Computed values

Task: estimate the GGA-PBEsol result for ordered Mg0.25Zn0.75S (P3m1) (uniaxial strain ε = -2.4% along [0001]).
Answer: V/N 19.8 Å3/atom

Task: estimate the GGA-PBEsol result for AlSc2Ga3N6 (P3m1).
Answer: V/N 9.8 Å3/atom

Task: estimate the SevenNet-l3i5 (machine-learned potential) result for GeZr2O6 (I4/mmm).
Answer: V/N 10.8 Å3/atom

Task: estimate the PET-OMAD-S (machine-learned potential) result for Ag5CdGe2 (Pmm2).
Answer: V/N 17.3 Å3/atom

Task: estimate the GGA-PBEsol result for Sc2O3 (R3m).
Answer: V/N 12.1 Å3/atom
Experimentally, Sc2O3 (Ia-3) has a volume of 11.80 Å³/atom (diffraction).

Q: What does GGA-PBE give for SnGeSi (Cm) ((001) biaxial strain, ε = +0.8%)?
A: The V/N is 26.6 Å3/atom.

Q: What does GGA-PBE give for SnO2 (P6222)?
A: The V/N is 23.3 Å3/atom.
In the lab, SnO2 (P42/mnm) shows a volume of 11.92 Å³/atom (diffraction).

Task: estimate the PET-OMat-S (machine-learned potential) result for D022 VPt3 (I4/mmm) (-3% uniaxial strain along [110]).
Answer: V/N 14.7 Å3/atom
Experiment gives unstrained VPt3 (I4/mmm) a volume of 14.36 Å³/atom (diffraction).